First-principles data

r²SCAN+rVV10 gives CsSbSe2 (R-3m) a formation energy of -0.78 eV per atom.
r²SCAN+U predicts that AlUO3 (Pm-3m) has a largest atomic moment of 2.63 μB, a magnetisation of 0.00 T and a lead of parallel spins over the best other order of -5 meV per magnetic atom.
DFT (r2SCAN) gives Cs1 F7 Ga1 Lu1 (P4mm, no. 99) a theoretical least direct gap of 4.89 eV.
DFT (r2SCAN) gives ordered Mg0.8Zn0.2PtGe (Pnma, no. 62) a volume of 16.8 Å³ per atom.
r²SCAN+D4 predicts that Ge3 I2 Sb2 Te5 (P-3m1, no. 164) has a formation energy of -0.13 eV per atom.
In the lab, B2 F8 Sr1 (Pbca) shows a volume of 11.90 Å³/atom (200 K, diffraction). DFT (r2SCAN) gives B2 F8 Sr1 (I4/m, no. 87) a volume of 15.9 Å³ per atom.
r²SCAN+D4 predicts that Bi1 Ir1 Zr1 (F-43m, no. 216) has a density-of-states mass of the electrons of 0.10 mₑ, an electrons' least distance to the next band, among the states near their edge of 2.34 eV, an electron mass in the lightest direction of 0.11 mₑ, an electron mass in the heaviest direction of 0.11 mₑ, an electrons' distance to the next band at their edge of 2.50 eV and a density-of-states mass of the holes of 1.76 mₑ.
In the lab, B1 Nb1 O4 (I41/amd) shows a volume of 8.81 Å³/atom (diffraction). r²SCAN+rVV10 gives B1 Nb1 O4 (I41/amd, no. 141) a volume of 8.8 Å³ per atom.
optB86b-vdW gives Cl6 Cu2 Ir1 (R-3, no. 148) a formation energy of -0.66 eV per atom.
DFT (r2SCAN) gives Hf2NbP2N (R3m) a magnetic moment of 0.00 μB per atom.
DFT (r2SCAN) predicts that Cl2 Na2 Pb1 S1 (I4/mmm, no. 139) has a density of 4.02 g/cm³, an energy above competing phases of 61 meV/atom and a cohesive energy of 3.31 eV/atom.
r²SCAN+rVV10 predicts that Nb4 Pd1 Tc3 (Im-3m, no. 229) has a magnetic moment of 0.00 μB per atom.
r²SCAN+rVV10 gives RbBi5Te8 (C2/m) a volume of 37.8 Å³ per atom.
DFT (r2SCAN) gives Hg3 Na1 (Pm-3m, no. 221) a density of 10.47 g/cm³, an energy above competing phases of 15 meV/atom, a cohesive energy of 0.82 eV/atom and a states at Fermi level of 0.29 per eV per atom.
DFT (r2SCAN) predicts that Nb6HgPb (Pm-3) has a formation energy of 0.08 eV per atom.
DFT (r2SCAN) predicts that Al2 B1 C3 Ga1 (P63cm, no. 185) has a formation energy of -0.03 eV per atom.
As measured, Ag1 Rb1 Se4 (P212121) has a band gap of 1.58 eV (optical diffuse reflectance). hybrid DFT (HSE06) predicts that Ag1 Rb1 Se4 (P212121, no. 19) has a theoretical least direct gap of 1.95 eV.
a calculation of effective masses (r²SCAN on HSE06's structure, without spin-orbit coupling) gives inverse spinel Mg2SnO4 (Imma, no. 74) a hole mass in the lightest direction of 1.12 mₑ, a holes' distance to the next band at their edge of 0.04 eV, an electrons' least distance to the next band, among the states near their edge of 2.42 eV and a holes' least distance to the next band, among the states near their edge of 0.00 eV.
Boltzmann equation in PET-MAD, on a structure that the potential relaxed and DFT didn't gives Cu1 Li4 N3 Sr2 (Cmmm, no. 65) (temperature: 300) a share of the lattice thermal conductivity that is tunnelling between modes at 300 K by the Boltzmann equation in a learned potential of 2 %, a share of the heat-carrying phonons' scattering that is by four-phonon collisions at 300 K by the Boltzmann equation in a learned potential of 7 % and a free path beyond which half of the heat is carried at 300 K by the Boltzmann equation in a learned potential of 21.6 nm.
As measured, CoSe (P63/mmc) has a formation enthalpy of -14.6 kcal/mol (298 K). DFT (r2SCAN) predicts that tetragonal CoSe (P4/nmm, no. 129) has a formation energy of -0.21 eV per atom.
r²SCAN with independent particles and G0W0's gap, at long wavelengths gives P5 Sc1 (P21/m, no. 11) a long-wave birefringence by independent particles of 0.198 and a long-wave refractive index by independent particles of 3.65.
Experiment gives Cl1 In1 (P213) a formation enthalpy of -186.2 kJ/mol, or -0.9649 eV/atom (298.15 K). DFT (r2SCAN) gives Cl1 In1 (Cmcm, no. 63) a formation energy of -0.98 eV per atom.
r²SCAN+rVV10 gives Cl1 Na3 S1 (P63mc, no. 186) a density of 1.76 g/cm³, an energy above competing phases of 84 meV/atom and a cohesive energy of 3.09 eV/atom.
optB86b-vdW gives I2 Lu2 Pb1 (P-3m1, no. 164) a theoretical band gap of 0.00 eV.
In the lab, S1 Si1 Zr1 (tetragonal, P4/nmm) shows a density of 4.96 g/cm³ (calculated from X-ray cell). DFT (r2SCAN) predicts that S1 Si1 Zr1 (I4/mmm, no. 139) has a density of 4.89 g/cm³, an energy above competing phases of 95 meV/atom, a cohesive energy of 5.70 eV/atom and a states at Fermi level of 0.29 per eV per atom.
r²SCAN, of the electrons alone, at long wavelengths gives B2 F7 Rb1 (P1, no. 1) a refractive index of 1.319 and a birefringence of 0.013.
PBEsol, harmonic gives ScAlGe (Cmcm) (element: Ge) a root-mean-square displacement of Ge along one axis at 298 K by PBEsol of 0.076 Å.
DFT (r2SCAN) predicts that Sr6PdPt (R-3) has a volume of 43.1 Å³ per atom.
r²SCAN+rVV10 predicts that HgSn2Br6 (C2/m) has a volume of 29.6 Å³ per atom.
r²SCAN+rVV10 predicts that Br2 Cl2 Pb1 (C2/m, no. 12) has a magnetic moment of 0.00 μB per atom.
DFT (r2SCAN) predicts that NaBiO3 (Fd-3m) has a static dielectric constant of 15.6.
DFT-PBEsol gives ZrMoC2 (P63/mmc) a rise of pressure for each kelvin at fixed volume and 300 K by PBEsol of 3.85 MPa/K.